Computed values

1. rock salt SrO: GW (G0W0@PBE) calculated minimum direct band gap 5.044 eV [experimental value: smallest direct gap = 5.79 eV (at X, at an unstated temperature, by optical measurements, on a single crystal)]
2. LiH₂N (space group P4₂/ncm): PBE+D3(BJ) (remark: doubtful) hole effective mass (harmonic mean over directions) 1.531 m_0
3. Si₆GeSn₅ (space group Cm): LDA Debye temperature from elastic constants 310.0 K
4. PbSrZr₂O₆ (space group I4̄2m): PBE lowest zone-centre optic mode frequency (negative when imaginary) -91.01 cm^-1
5. cubic GeTe (space group Fm3̄m): LDA (remark: doubtful: the gap is so narrow that the bands may be crossed or inverted) calculated energy band gap 0.10 eV [experimental value: GeTe (amorphous): optical gap = 0.52 eV (298 K, photon energy where absorption coefficient is 100 cm-1)]
6. AuSb₂ (space group Fm3̄m): LDA (remark: doubtful) density of electronic states g(E) within roughly 0.2 eV on either side of the Fermi level 0.318 states/eV per atom
7. GeBiSbTe₄, ultrathin sheet, +2% biaxial strain in its plane: PET-OMAD-S (machine-learned potential) lowest zone-centre optic mode frequency (negative when imaginary) 30.89 cm^-1
8. WTiS₂Se₂ (space group P6̄m2): PBE+D3(BJ) formation energy per atom -0.92 eV per atom